Calculated properties

formula	symmetry	system	functional	remark	result	experimental value
GaRh2Hf	P4/mmm, no. 123	neutral Hf_Rh defect, calculated in a cell of 32 atoms	HSE06	-	N(E) within ~0.4 eV of E_F 0.329 states/eV per atom	-
Nb2C	P-3m1	Y substituting for Nb, 1 in 18	MACE-MPA-0 (machine-learned potential)	-	substitutional energy 1.34 eV	-
In3SbTe2	P-3m1	-	OFR2	-	calculated bandgap energy 0.00 eV	-
Ti2MgC	P63/mmc, no. 194	-	vdW-DF3-opt2	-	N(E) within ~0.2 eV of E_F 0.776 states/eV per atom	-
Ni4CoFe	Pmm2, no. 25	-	PET-OMat-S (machine-learned potential)	-	lowest zone-center optical phonon frequency (negative if imaginary) 98.91 cm⁻¹	-
ordered Mg1.5Zn0.5Au	P4/mmm, no. 123	(110) surface, 11.7 Å slab	r²SCAN	-	average distance from each atom to its closest neighbor 2.795 Å; slab thickness between the outermost nuclei 9.494 Å; minimum interatomic distance 2.743 Å	-
ordered Cd0.375Hg0.5Zn0.125Te	Pm, no. 6	neutral Te_Hg defect (site 2 of 4), relative to the pure elements, supercell of 32 atoms	SCAN+rVV10	doubtful: it includes the strain energy of another functional's geometry	defect formation enthalpy ΔH_f 1.35 eV	-
BiSrO2Cl	P21/m, no. 11	(010) surface, 4.2 Å slab	LDA	-	calculated bandgap energy 3.10 eV	bulk BiSrO2Cl (Cmcm): band gap = 3.5 eV (powder)
ordered Cd0.2Zn0.8Se0.8Te0.2	R3m, no. 160	(11-20) surface, 8.2 Å slab	HISS+SOC	-	E_vac − E_CBM 3.49 eV	-
GaB4P4Sb	Imm2, no. 44	-	PBEsol	-	N(E) within ~0.4 eV of E_F 0.055 states/eV per atom	-
LaBr2	R3m	sheet, 1 layer	r2SCAN+D3(BJ)	-	calculated bandgap energy 0.00 eV	-
ordered Ba0.5Ca0.5	P4/nmm, no. 129	(100) surface, 9.3 Å slab	PBEsol	-	N(E) within ~0.2 eV of E_F 1.517 states/eV per atom	-
V2Zr2HfN5	R-3m, no. 166	neutral Vac_Hf defect, calculated in a cell of 40 atoms	r²SCAN	-	N(E) within ~0.4 eV of E_F 0.416 states/eV per atom; spin polarization near the Fermi level 34.73 %; net spin magnetic moment per cell 8.518 μ_B; highest spin moment of any atom 1.476 μ_B	-
Bi2MgEu	Fmmm, no. 69	-	HSE06	-	mean atomic volume 31.2 Å³/atom	-
Pb3CdZr5	P63/mcm, no. 193	-	PBEsol	-	mean atomic volume 21.9 Å³/atom	-
Ta2WRu9	P4/mmm	neutral W-on-Ru antisite (site 1 of 4), 48-atom cell, from the pure elements	PBEsol	-	defect formation enthalpy ΔH_f 0.67 eV	-